{"formula": "HfSiC2", "sg": "P3m1, #156", "case": "(11-20) facet, 8.3 Å film", "xc": "LDA", "computed smallest direct gap [eV]": 1.343}
{"formula": "Ga3AlP2As2", "sg": "Cm, #8", "case": "(010) facet, 3.9 Å film", "xc": "revPBE", "ionization potential [eV]": 5.4}
{"formula": "CsRbAu2Se2", "case": "film, in (010) orientation,, about 11 Å thick (on the ordered crystal's own axes), with Na for the outermost Rb", "xc": "HSE06@PBE", "computed smallest direct gap [eV]": 2.286}
{"formula": "wurtzite boron phosphide", "sg": "P6_3mc, #186", "case": "(11-20) facet, 14.4 Å film", "experimental value": "BP (F-43m): smallest direct gap 4.25 eV (film, photo- and electroreflectance)", "xc": "PBE+D4", "computed smallest direct gap [eV]": 1.356}
{"formula": "Fe2CoNi2", "sg": "I4mm, #107", "xc": "GGA-PBE", "density of states within about 0.4 eV of the Fermi level [states/eV per atom]": 1.027, "spin polarisation near the Fermi level [%]": -46.23, "largest spin moment on one atom [μB]": 2.483}
{"formula": "TiMo", "sg": "Cmmm, #65", "case": "(010) facet, 11.5 Å film", "xc": "LDA", "density of states within about 0.2 eV of the Fermi level [states/eV per atom]": 1.128}
{"formula": "AuCuSn2", "sg": "P-3m1, #164", "case": "(10-10) facet, 14.7 Å film", "xc": "WC", "computed band gap [eV]": 0.0}
{"formula": "GaAl2N3", "sg": "Cmc2_1, #36", "experimental value": "GaAl2N3 (alloy, P63mc): band gap 4.87 eV (film, optical transmittance and reflectance)", "xc": "r²SCAN", "computed widest gap near the Fermi level [eV]": 3.930, "computed gap between filled and empty levels [eV]": 3.930}